Simulation summary

HSE06 run on tetragonal YPO4 (yttrium phosphate) in I-42m finished: computed VBM–CBM gap = 6.75 eV [measured: YPO4 (I41/amd): optical gap = 8.55 eV (powder, 7 K, exciton peak in VUV luminescence excitation spectrum)]
PBE run on PbInTe2 in R-3m finished: computed VBM–CBM gap = 0.00 eV
r2SCAN run on hexagonal IrB (iridium monoboride) in P-6m2 finished: computed VBM–CBM gap = 0.00 eV
HSE06 run on stannite Cu2CdSiTe4 in I-42m finished: computed VBM–CBM gap = 1.28 eV
HSE06 run on rhombohedral SrCaNH in R3m finished: computed VBM–CBM gap = 2.83 eV
r2SCAN run on orthorhombic LiMgSn4 in Pmmm finished: computed VBM–CBM gap = 0.00 eV
HSE06 run on orthorhombic Sr2ZnP2 in Ibam finished: computed VBM–CBM gap = 1.41 eV
r2SCAN+rVV10 run on BaBi2 in P21/m finished: computed VBM–CBM gap = 0.00 eV
r2SCAN+rVV10 run on K3AuTe2 in C2/c finished: computed VBM–CBM gap = 2.18 eV
GW (G0W0@r2SCAN) run on trigonal Na3H3Se2S in P3m1, start: r²SCAN finished: computed VBM–CBM gap = 5.07 eV
r2SCAN run on Ti4RhN2 in I4/mmm finished: computed VBM–CBM gap = 0.00 eV
HSE06 run on monoclinic PdP8 in C2/m finished: computed VBM–CBM gap = 0.45 eV